Computed values

NaCuHfSe3 in Pnma, ε_[001] = +1.2%, uniaxial; PET-OMat-S (machine-learned potential); mean atomic volume: 22.7 Å3/atom [observed: unstrained NaCuHfSe3 (Pnma): volume = 22.00 Å³/atom (diffraction)]
KPCO in R3m; DFT-LDA; hole effective mass m_h* harmonically averaged over directions: 1.345 m0
NiCo2Si3 in P4/mmm; r2SCAN meta-GGA; density of electronic states g(E) within roughly 0.2 eV on either side of the Fermi level: 0.616 states/eV per atom
fluorite-type LaH2, uniaxial [001] strain of +1.5%, laterally clamped; DFT (PBEsol) (remark: without LO-TO splitting); highest optical phonon frequency at Γ: 949 1/cm
Co2WMoO8 in P2, -3.6% uniaxial strain along [100]; HSE03; highest spin moment of any atom: 2.700 μB
ReNCl4 in I4, ε_[001] = +0.8%, uniaxial; HSE06@PBE; calculated E_gap: 2.07 eV
NbMoC2 in Pmm2; DFT (PBEsol); density of electronic states g(E) within roughly 0.2 eV on either side of the Fermi level: 0.624 states/eV per atom; average v_F: 3.647 10⁵ m/s
CoNi in P4/nmm; DFT (PBEsol); unit-cell parameter a: 2.443 angstrom; lattice constant c: 13.88 angstrom; calculated density: 9.429 g/cc; average nearest-neighbor distance ⟨d_NN⟩: 2.442 angstrom; shortest interatomic distance involving Ni: 2.443 angstrom
KTe2Se6 in R-3m; DFT-LDA; density of electronic states g(E) within roughly 0.4 eV on either side of the Fermi level: 0.576 states/eV per atom
TlCoTiF7 in Cmcm; PBE+U; mean atomic volume: 13.9 Å3/atom
PtPd2CoSi4 in Pm; DFT (PBE); average distance from the Co site to its 10 nearest neighbors: 2.567 angstrom
Na4MoWO8 in F-43m, +2.4% uniaxial strain along [110], other dimensions held; optB88-vdW; hole effective mass m_h* harmonically averaged over directions: 3.739 m0